DFT results

compound & space group & theory & bulk modulus K [GPa] & measured \\
\hline
hexagonal Y3Sc2Sb3 & P63/mcm, No. 193 & r2SCAN & 72 & - \\
L12 Mn3Ge & Pm-3m & r2SCAN & 84 & Mn3Ge (hexagonal kagome, antiferromagnetic, P63/mmc): bulk modulus 65.9 GPa (single crystal, 300 K, resonant ultrasound spectroscopy) \\
rhombohedral HfZrCN & R3m, No. 160 & r²SCAN+rVV10 & 260 & - \\
Pd6PbBi & P4/mmm & r2SCAN & 143 & - \\
BiIn3Te2 & I4/mmm & r²SCAN+rVV10 & 49 & - \\
1T-platinum ditelluride & - & r²SCAN+rVV10 & 57 & - \\
orthorhombic Hf3Nb2B6 & Cmmm, No. 65 & r2SCAN & 240 & - \\
Mn3CrS6 & R-3 & r2SCAN & 62 & - \\
Ba8AgTa7O16N8 & P4mm & r2SCAN & 141 & - \\
rhombohedral Ti15WS32 & R-3m, No. 166 & r2SCAN & 53 & - \\
hexagonal ordered ScSb0.5P0.5 & P63/mmc, No. 194 & r2SCAN & 85 & - \\
monoclinic Sc5TiN6 & C2/m, No. 12 & r2SCAN & 227 & - \\
hexagonal CaNiAl9 & P63/mmc, No. 194 & r2SCAN & 80 & - \\
rhombohedral La3Pt2 & R-3, No. 148 & r2SCAN & 64 & - \\
tetragonal Ho4In3 & I4/mmm, No. 139 & r²SCAN+rVV10 & 62 & - \\
hexagonal GdPt2Sn & P63/mmc, No. 194 & r2SCAN & 137 & - \\